Simulation summary

Within MACE-MPA-0 (machine-learned potential), FeCo₄AgGa₂ (No. 123) is found to have an elastic stiffness coefficient c44 of 106.7 GPa, a Poisson's ratio (Voigt–Reuss–Hill average) of 0.355, a polycrystalline longitudinal elastic wave velocity v_l of 5.162 km s⁻¹, a transverse acoustic velocity v_T in polycrystalline form of 2.449 km s⁻¹ and a Debye temperature from elastic wave velocities of 352.8 K. ordered HgSi₀.₂₅Ge₀.₇₅ (No. 25) was studied in HSE (remark: doubtful: it includes the strain energy of another functional's geometry), where its ΔE_f equals 0.23 eV per atom. Within r²SCAN+rVV10, Sb₂AgTe₄ (No. 156) is found to have a ΔE_f of 0.06 eV per atom. VReSe₃Te (No. 6) was studied in r²SCAN+D3(BJ), where its smallest first-neighbour distance of selenium equals 2.432 angstrom and its longest center-to-vertex distance in the Se coordination polyhedron equals 2.624 angstrom. Within HSE12s, CeNiCd (No. 189) is found to have a DOS near E_F (about ±0.2 eV) of 0.834 states/eV per atom. Within vdW-DF, Pb₂Se₃ (No. 167) (ε_biax = +1% in the (0001) plane, all other strains zero) is found to have a DOS near E_F (about ±0.2 eV) of 0.928 states/eV per atom. Mg₃MoN₃ (No. 63) (ε_biax = +1.6% in the (001) plane, all other strains zero) was studied in r²SCAN-L, where its DOS near E_F (about ±0.4 eV) equals 0.126 states/eV per atom, its strain energy per atom equals 5.771 meV atom⁻¹ and its average in-plane stress (tensile positive) equals 5.175 GPa. AlSiTaO₆ (No. 102) was studied in GW (G₀W₀@r²SCAN), where its calculated direct band gap equals 4.410 eV. Within rVV10, C₁₄H₁₄N₄O₄ (No. 2) (-1.5% isotropic strain within the (001) plane) is found to have a volume per atom of 9.1 Å3/atom. In the lab, unstrained C14H14N4O4 (P-1) shows a volume of 9.93 Å³/atom (298 K, diffraction). L21 TiFe₂Ge was studied in r²SCAN, where its volume per atom equals 11.8 Å3/atom. Within HSE, HfPtGe (No. 62) (+1% isotropic strain within the (010) plane) is found to have a volume per atom of 17.0 Å3/atom. Within r²SCAN+rVV10, TiTe₃ (No. 11) (uniaxial strain ∥ [100]: +3%) is found to have a DOS near E_F (about ±0.2 eV) of 0.329 states/eV per atom. Within MS2, BiGaSeO₆ (No. 149) (in the unit cell of BiGaTeO₆) is found to have an orientationally averaged effective hole mass (harmonic average) of 0.561 m0. Within SG4, β-Sn (No. 141) is found to have a volume per atom of 26.6 Å3/atom. As measured, it has a volume of 27.05 Å³/atom (diffraction). ScSbS (P4/nmm) (+4.5% uniaxial strain along [001]) was studied in HSE12, where its calculated bandgap energy equals 0.00 eV. Within PBEsol+SOC, Ti₂WCr₃ (No. 123) is found to have a net magnetization of 0.24 μB/atom. ScTiMn₂Cu₈Ga₄ (No. 139) was studied in r²SCAN, where its D_calc equals 7.626 g/cm3, its mean nearest-neighbour distance equals 2.568 angstrom, its cell parameter a equals 6.018 angstrom, its lattice parameter c equals 11.90 angstrom and its average nearest-neighbor distance at the 14-coordinate Sc site equals 2.807 angstrom. ordered AsSbSe₁.₅Te₁.₅ (No. 6) was studied in SG4, where its ΔE_f equals 0.01 eV per atom. Within HSE, ScGaO₃ (No. 15) is found to have a cell parameter a of 9.762 angstrom, a unit cell dimension b of 9.115 angstrom, a lattice parameter c of 5.395 angstrom, a D_calc of 4.573 g/cm3, a mean nearest-neighbour distance of 1.885 angstrom and a β angle of the conventional unit cell of 100.1 degrees. Within AM05, SnTe₂ (No. 205) (remark: doubtful) is found to have a DOS near E_F (about ±0.4 eV) of 0.560 states/eV per atom. Within GGA-PBEsol, AlAg (No. 51) (remark: doubtful) is found to have an average Fermi velocity of 8.718 10⁵ m/s. Within GGA-PBEsol, ordered Ta₀.₅Nb₀.₅Co₂Mo (No. 115) is found to have a volume per atom of 13.1 Å3/atom. K₂CuAgHf₂Te₆ (No. 38) was studied in HSE, where its calculated direct band gap equals 0.395 eV and its 50th-percentile optical transition energy equals 3.591 eV. vacancy-ordered double perovskite Rb₂SeBr₆ (No. 225) (at 4 GPa) was studied in HSE, where its volume per atom equals 28.4 Å3/atom. TaNbSe₅ (No. 12) was studied in r²SCAN, where its DOS near E_F (about ±0.4 eV) equals 0.544 states/eV per atom. Within PET-OMat-S (machine-learned potential), AgAuSn (F-43m) is found to have a lowest zone-center optical phonon frequency (negative if imaginary) of 93.02 cm^-1. Within r²SCAN, InGaNAs (No. 25) is found to have a ΔE_f of -0.11 eV per atom. Ti₄CrMoCo₂ (No. 123) was studied in vdW-DF-C09, where its net magnetization equals 0.13 μB/atom. Within PET-OMat-S (machine-learned potential), Nb2MoNi (Fm-3m) (on the lattice of Nb2MoRu) is found to have a Voigt–Reuss–Hill shear modulus of 44.57 GPa, an isotropic Young's modulus in the Voigt–Reuss–Hill (VRH) scheme of 122.3 GPa, an elastic stiffness coefficient c11 of 197.1 GPa, an elastic stiffness coefficient c12 of 141.3 GPa, an elastic stiffness coefficient c44 of 60.99 GPa and a Poisson's ratio (Voigt–Reuss–Hill average) of 0.372. Within HSE, ZnPbO₃ (No. 148) is found to have a D_calc of 8.707 g/cm3 and a mean nearest-neighbour distance of 2.067 angstrom. Within HSE, Cu₂NiSn (No. 160) (at 10 GPa) is found to have a DOS near E_F (about ±0.2 eV) of 0.301 states/eV per atom. Within r²SCAN, TaRuCo₂ (No. 139) is found to have a calculated bandgap energy of 0.00 eV.